crystal	space group	system	functional	result	experiment
yttrium tantalate (YTaO4)	P21	-	MACE-MPA-0 (machine-learned potential)	average volume per atom 12.3 A^3/atom	YTaO4 (P2/c): volume = 12.21 Å³/atom (diffraction)
Hg3SeTe2	P3m1	-3.6% uniaxial strain along [0001]	r²SCAN+rVV10	E_strained − E_unstrained 6.865 meV per atom; uniaxial stress (+ tensile, − compressive) -1.760 GPa	-